Computed values

AgMnV2O7 in C2 by r2SCAN+U -> single-crystal elastic constant C44 42.2 GPa, single-crystal elastic constant C55 49.9 GPa, single-crystal elastic constant C66 16.8 GPa, single-crystal elastic constant C15 8.6 GPa, single-crystal elastic constant C25 24.5 GPa, single-crystal elastic constant C35 28.4 GPa
ordered Ta0.5Nb0.5Mn2 in P-3m1 by DFT (r2SCAN) -> NN Mn–Mn separation 2.42 Å, Ta–Mn nearest-neighbor distance 2.89 Å, Nb–Mn nearest-neighbor distance 2.90 Å
Y3NS3 in P2_1/c by DFT (r2SCAN) -> conduction-band effective mass 1.30 m_e
La8Ir3AsTe4 in R-3m by r2SCAN+rVV10 -> ρλ along the worst axis 43.4 ×10⁻¹⁶ Ω m², transport spin polarization -3 %
YCu2GaAl in Imm2 by DFT (r2SCAN) -> Y 4d PDOS per atom integrated over occupied states 2.1, Y 4d-band center vs. E_F (occupied states) -2.20 eV, Cu 3d PDOS per atom integrated over occupied states 9.7, Cu 3d-band center vs. E_F (occupied states) -3.22 eV, Ga 4s PDOS per atom integrated over occupied states 1.1, Ga 4s-band center vs. E_F (occupied states) -6.84 eV
LaBiO3 in P2_1/c by r2SCAN shifted to the HSE06 gap -> absorption threshold for vertical transitions at α = 1 μm⁻¹ 3.41 eV, calculated optical absorption onset relative to E_g 0.48 eV, absorption threshold for vertical transitions at α = 10 μm⁻¹ 3.95 eV, absorption coefficient at 589 nm from direct transitions 0.00 per μm, ideal solar conversion efficiency of a 0.5 micron thick PV cell without phonon-assisted absorption 1.6 %
PbNi3(P2O7)2 in P2_1/c by r2SCAN+U -> modulus of rigidity (G) 56.8 GPa, Young's modulus 145 GPa, Poisson's ratio (μ) 0.27, ρ_calc 4.83 g/cm^3, K 105 GPa, universal anisotropy index (5G_V/G_R + K_V/K_R − 6) 0.14
Rb2Li2ZrSe4 in C2/m by r2SCAN+rVV10 -> formation energy per atom -1.54 eV per atom
AgSe4 in P2_1/c by r2SCAN+rVV10 -> mean Bader charge on silver atoms 0.39 e, mean Bader charge on selenium atoms -0.10 e
Ce3PuO8 in Cmmm by DFT (r2SCAN) -> μ_0M_s 0.29 T
C6H8N2S4 in P2_1/c by r2SCAN+rVV10 -> C–H nearest-neighbor distance 1.09 Å, C–N nearest-neighbor distance 1.29 Å, C–S nearest-neighbor distance 1.75 Å
CH4Co2O7P2 in C2/c by r2SCAN+rVV10 shifted to the HSE06 gap -> refractive index at 589 nm at 8° to the c axis 1.65, refractive index n_b at 589 nm 1.65, principal refractive index at 589 nm (axis close to the bc-plane normal) 1.66
Nb3Co5B2 in P4/mbm by DFT (r2SCAN) -> logarithmic derivative of the magnetic moment with respect to volume 0.90, K 241 GPa
TlCa2PuCl8 in P2/m by r2SCAN+U -> magnitude of the Pu spin magnetic moment with spin-orbit coupling 4.56 Bohr magnetons, total spin magnetization with SOC 4.86 μB per formula unit
C20H24CoN14O4 in P-1 by r2SCAN+rVV10 -> hull distance 216 meV atom⁻¹, crystal binding energy relative to isolated atoms 4.81 eV per atom, ρ_calc 1.66 g/cm^3
Cs7NbIn3As5 in P-1 by r2SCAN+rVV10 -> volume 38.7 Å^3/atom [observed: volume = 38.95 Å³/atom (diffraction)]
Nb5V5Si6 in Pm by DFT (r2SCAN) -> μ_0M_s 0.066 T, Fermi-level spin polarization 8 %
ScZr2 in Cmcm by DFT (r2SCAN) -> plasma energy 2.99 eV, root-mean-square Fermi velocity 2.82 ×10⁵ m/s, figure of merit ρ_0λ 17.3 ×10⁻¹⁶ Ω m², minimum plasma energy ħω_p 2.47 eV, maximum plasma energy ħω_p 3.51 eV, ρ_0λ along the best axis 13.2 ×10⁻¹⁶ Ω m²
CmP3O9 in C222_1 by DFT (r2SCAN) -> O 2p PDOS per atom integrated over occupied states 5.0, O 2p-band center vs. VBM (occupied states) -3.46 eV
CaCoIn5 in P4/mmm by DFT (r2SCAN) -> bulk elastic modulus 57 GPa
Ca3Pd7Ag2 in R-3m by DFT (r2SCAN) -> real part of the dielectric constant at a wavelength of 633 nm -8.9, imaginary part of the dielectric function at 633 nm 19
CdPu2O8 in C2/m by r2SCAN shifted to the HSE06 gap -> refractive index at 589 nm for light polarized at 45° to a 2.24, refractive index at 589 nm at 30° to the c axis 2.32, refractive index n_b at 589 nm 3.00
LaPdAl3 in I4mm by DFT (r2SCAN) -> unscreened plasma energy of the conduction electrons 4.45 eV, minimum unscreened plasma energy over polarizations 4.05 eV, lowest plasmon frequency 13.20 eV, plasmonic quality factor −ε_1/ε_2 at 633 nm 0.36, solar absorptance of an opaque sample 40 %, luminous transmittance T_lum for a 10 nm thin film 27 %
NiCu3 in Pmmn by DFT (r2SCAN) -> NN Cu–Cu separation 2.48 Å, Ni–Cu nearest-neighbor distance 2.49 Å
CaAlF5 in Immm by DFT (r2SCAN) -> electron effective mass along b 0.56 m_e, conduction-band effective mass along a 0.62 m_e, electron mass parallel to the c-axis 0.69 m_e
Hg2IrF6 in P4_2/mnm by r2SCAN+rVV10 -> total magnetic moment per atom 0.11 μB/atom
Zr5TaRu6 in Immm by DFT (r2SCAN) -> real part of the dielectric constant at a wavelength of 633 nm 5.6, imaginary part of the dielectric function at 633 nm 23
SrLa4Pt4 in I4/m by DFT (r2SCAN) -> real part of the dielectric constant at a wavelength of 633 nm -8.8, imaginary part of the dielectric function at 633 nm 11
BH3Se in Pmc21 by r2SCAN+rVV10 -> V_zz(B) -2.31 ×10²¹ V/m², B quadrupolar asymmetry parameter η_Q 0.66, B quadrupolar coupling constant C_Q (absolute value) 2.27 MHz, frequency of the uppermost B NQR line 1.22 MHz, V_zz(Se) -27.5 ×10²¹ V/m², Se quadrupolar asymmetry parameter η_Q 0.89
C8H12S2 in Cmce by r2SCAN+rVV10 -> conduction-band effective mass along a 0.69 m_e, electron mass parallel to the c-axis 1.8 m_e, electron effective mass along b 2.1 m_e
MgRhSn4 in I4/mcm by DFT (r2SCAN) -> modulus of rigidity (G) 24.1 GPa, Young's modulus 64.9 GPa, Poisson's ratio (μ) 0.34, ρ_calc 7.46 g/cm^3, K 69.5 GPa, universal anisotropy index (5G_V/G_R + K_V/K_R − 6) 2.6
Ba8Pd5Au in I-4 by DFT (r2SCAN) -> g(E_F) 0.66 per eV per atom